Calculated properties

| Formula | Space group | Case | Method | Remark | Result | experiment |
|---|---|---|---|---|---|---|
| wurtzite boron phosphide | #186 | under 1.5 GPa | PET-OMat-S+D3(BJ) (machine-learned potential) | without LO-TO splitting | highest zone-center phonon 827 cm⁻¹ | BP (zinc blende, F-43m) at ambient pressure: highest zone-centre phonon = 794 cm⁻¹ (300 K, Raman scattering) |
| antifluorite sodium selenide | - | (110) biaxial strain, ε = -1% | GGA-PBEsol | - | longitudinal speed of sound in a polycrystal 4.180 km/s; transverse speed of sound in a polycrystal 2.391 km/s; elastic Debye temperature 268.3 K | - |